Simulation summary

With PET-OMat-S (machine-learned potential), we obtain for NaSbSSe (R3m) an elastic constant C44 of 19.35 GPa, a Poisson's ratio (Hill average) of 0.267, a longitudinal speed of sound in a polycrystal of 3.930 km/s, a transverse speed of sound in a polycrystal of 2.217 km/s and an elastic Debye temperature of 251.4 K.

Calculations on Zn$_{5}$S$_{2}$Se$_{2}$Te (R3m) with Stillinger-Weber (force field) yield an elastic constant C44 of 27.40 GPa.

Calculations on Y$_{3}$Sc$_{4}$N$_{7}$ (R3m) with PET-OMat-S (machine-learned potential) yield an elastic constant C44 of 129.1 GPa and a Poisson's ratio (Hill average) of 0.200.

With PET-OMat-S (machine-learned potential), we obtain for ZnSiN$_{2}$ (zinc silicon nitride) (P3m1) an elastic constant C44 of 72.77 GPa.

With PBE+D3(BJ), we obtain for BiSbSeTe2 (R3m) an elastic constant C44 of 31.60 GPa.

Calculations on Zr$_{3}$C$_{2}$ (R$\bar{3}$c) with SevenNet-l3i5 (machine-learned potential) yield an elastic constant C44 of 77.98 GPa, a Poisson's ratio (Hill average) of 0.325, a longitudinal speed of sound in a polycrystal of 6.703 km/s, a transverse speed of sound in a polycrystal of 3.412 km/s and an elastic Debye temperature of 454.3 K.

Calculations on MgSiN$_{2}$ (magnesium silicon nitride) (P3m1) with r²SCAN+D3(BJ)-ATM yield an elastic constant C44 of 64.68 GPa.

With PET-OMat-S (machine-learned potential), we obtain for Cd2Hg5Te7 (R3m) an elastic constant C44 of 12.91 GPa and a Poisson's ratio (Hill average) of 0.308.

Calculations on CoCu$_{2}$ (I4/mmm) with EAM (force field) yield an elastic constant C44 of 84.47 GPa, a Poisson's ratio (Hill average) of 0.308, a longitudinal speed of sound in a polycrystal of 4.793 km/s, a transverse speed of sound in a polycrystal of 2.523 km/s and an elastic Debye temperature of 371.0 K.

Calculations on TiRuO$_{4}$ (P$\bar{4}$2$_{1}$m) with MACE-MPA-0 (machine-learned potential) yield an elastic constant C44 of 76.66 GPa and a Poisson's ratio (Hill average) of 0.356.

With PET-OMat-S (machine-learned potential), we obtain for Hf$_{3}$CN$_{2}$ (P$\bar{3}$m1) an elastic constant C44 of 171.9 GPa.

With PET-OMat-S (machine-learned potential), we obtain for K4CdP2 (R-3m) an elastic constant C44 of 5.39 GPa, a Poisson's ratio (Hill average) of 0.289, a longitudinal speed of sound in a polycrystal of 3.522 km/s, a transverse speed of sound in a polycrystal of 1.918 km/s and an elastic Debye temperature of 191.5 K.

With r2SCAN meta-GGA, we obtain for PbSb2O6 (P-31m) an elastic constant C44 of 41.21 GPa, a Poisson's ratio (Hill average) of 0.304, a longitudinal speed of sound in a polycrystal of 5.011 km/s, a transverse speed of sound in a polycrystal of 2.659 km/s and an elastic Debye temperature of 361.1 K.

With PET-OMat-S (machine-learned potential), we obtain for La$_{2}$Pd$_{4}$Zn$_{3}$Ge$_{3}$ (P6/mmm) an elastic constant C44 of 29.02 GPa.

Calculations on CdInAlO$_{4}$ (R3m) with SevenNet-l3i5+D3(BJ) (machine-learned potential) yield an elastic constant C44 of 18.96 GPa, a Poisson's ratio (Hill average) of 0.398, a longitudinal speed of sound in a polycrystal of 5.798 km/s, a transverse speed of sound in a polycrystal of 2.390 km/s and an elastic Debye temperature of 347.2 K.

With PET-OMat-S (machine-learned potential), we obtain for Fe$_{3}$Co$_{2}$Ni (P4/mmm) an elastic constant C44 of 105.5 GPa and a Poisson's ratio (Hill average) of 0.397.

Calculations on Cd$_{2}$AsI (P3m1) with PBE+D3(BJ) (remark: doubtful) yield an elastic constant C44 of 2.50 GPa and a Poisson's ratio (Hill average) of 0.410.

With EAM (force field), we obtain for Ag2CuAl (I-4m2) an elastic constant C44 of 53.49 GPa, a Poisson's ratio (Hill average) of 0.361, a longitudinal speed of sound in a polycrystal of 4.646 km/s, a transverse speed of sound in a polycrystal of 2.166 km/s and an elastic Debye temperature of 289.4 K.

Calculations on BaSrAu$_{10}$ (P6/mmm) with PET-OMat-S (machine-learned potential) yield an elastic constant C44 of 20.98 GPa, a highest zone-centre vibration of the computed cell of 168.1 cm⁻¹, a Poisson's ratio (Hill average) of 0.394, a longitudinal speed of sound in a polycrystal of 2.793 km/s, a transverse speed of sound in a polycrystal of 1.166 km/s and an elastic Debye temperature of 139.3 K.

Calculations on MnZrO$_{3}$ (R3c) with rigid-ion Morse (force field) (remark: not the ground state) yield an elastic constant C44 of 117.7 GPa, a Poisson's ratio (Hill average) of 0.276, a longitudinal speed of sound in a polycrystal of 7.591 km/s, a transverse speed of sound in a polycrystal of 4.224 km/s and an elastic Debye temperature of 605.7 K.

With SevenNet-l3i5 (machine-learned potential), we obtain for Si3GeSn2 (P3m1) an elastic constant C44 of 25.72 GPa.

With DFT-LDA, we obtain for BaFeO3 (Pm-3m) an elastic constant C44 of 132.9 GPa, a largest spin moment on one atom of 2.484 μB, a Poisson's ratio (Hill average) of 0.245, a longitudinal speed of sound in a polycrystal of 6.826 km/s, a transverse speed of sound in a polycrystal of 3.965 km/s and an elastic Debye temperature of 583.5 K.

With EAM (force field), we obtain for AgCu (R$\bar{3}$m) an elastic constant C44 of 31.66 GPa, a Poisson's ratio (Hill average) of 0.364, a longitudinal speed of sound in a polycrystal of 4.101 km/s, a transverse speed of sound in a polycrystal of 1.898 km/s and an elastic Debye temperature of 258.4 K.

With SevenNet-l3i5+D3(BJ) (machine-learned potential), we obtain for Al$_{5}$GaN$_{6}$ (P31m) an elastic constant C44 of 103.8 GPa, a Poisson's ratio (Hill average) of 0.264, a Vickers hardness (empirical estimate) of 16.95 GPa, a longitudinal speed of sound in a polycrystal of 9.626 km/s, a transverse speed of sound in a polycrystal of 5.452 km/s and an elastic Debye temperature of 822.3 K.

With rigid-ion Morse (force field), we obtain for alpha-cristobalite SiO2 (P41212) an elastic constant C44 of 69.62 GPa. In experiments on it, the C44 is 67.2 GPa (single crystal, Brillouin scattering).

Calculations on Ge$_{3}$Sn$_{2}$SiN$_{8}$ (R$\bar{3}$m) with PET-OMAD-S (machine-learned potential) yield an elastic constant C44 of 114.2 GPa, a highest zone-centre vibration of the computed cell of 843.1 cm⁻¹, an energy of mixing from Ge3Si3N8 and Ge3Sn3N8 in the R-3m structure of -13.07 meV/atom, a Poisson's ratio (Hill average) of 0.233, a Vickers hardness (empirical estimate) of 20.96 GPa and a longitudinal speed of sound in a polycrystal of 7.777 km/s.

With PET-OMat-S (machine-learned potential), we obtain for Hf$_{2}$ZrCN (R3m) an elastic constant C44 of 65.83 GPa and a Poisson's ratio (Hill average) of 0.264.

Calculations on Hf$_{4}$CN$_{2}$ (I4/mmm) with PET-OMat-S (machine-learned potential) yield an elastic constant C44 of 115.0 GPa, a Poisson's ratio (Hill average) of 0.256, a longitudinal speed of sound in a polycrystal of 5.314 km/s, a transverse speed of sound in a polycrystal of 3.042 km/s and an elastic Debye temperature of 421.4 K.

Calculations on CdSiAs$_{2}$ (cadmium silicon arsenide) (R3m) with PET-OMat-S (machine-learned potential) yield an elastic constant C44 of 22.31 GPa, a Poisson's ratio (Hill average) of 0.370, a longitudinal speed of sound in a polycrystal of 3.860 km/s, a transverse speed of sound in a polycrystal of 1.753 km/s and an elastic Debye temperature of 199.3 K.

Calculations on MgCdZn$_{3}$S$_{5}$ (R3m) with PET-OMat-S (machine-learned potential) yield an elastic constant C44 of 22.00 GPa, a Poisson's ratio (Hill average) of 0.316, a longitudinal speed of sound in a polycrystal of 5.050 km/s, a transverse speed of sound in a polycrystal of 2.619 km/s and an elastic Debye temperature of 311.9 K.

With PET-OMAD-S (machine-learned potential), we obtain for Ga$_{2}$AlPAs$_{2}$ (P3m1) an elastic constant C44 of 33.62 GPa.

With PET-OMat-S (machine-learned potential), we obtain for CoAg (P$\bar{6}$m2) an elastic constant C44 of 31.98 GPa.